formula	space group	case	observed	theory	remark	result
Hf2TaMoS4Se4	C2/m	-	-	PBEsol+SOC	not the ground state	net spin moment 0.00 μB/atom
L12 NbRu<sub>3</sub>	-	uniaxial [001] strain of +2%, laterally clamped	-	r²SCAN	without LO-TO splitting	ω<sub>max</sub>(Γ) 190 cm⁻¹
scheelite ZrGeO<sub>4</sub>	-	-	-	GGA-PBEsol	-	computed smallest direct gap 4.011 eV
Ta<sub>2</sub>O<sub>5</sub>	Cmmm	Cmmm symmetry prior to relaxation	Ta2O5 (Pmmm): volume 12.73 Å³/atom (diffraction)	GGA-PBEsol	-	cell volume per atom 13.8 Å^3/atom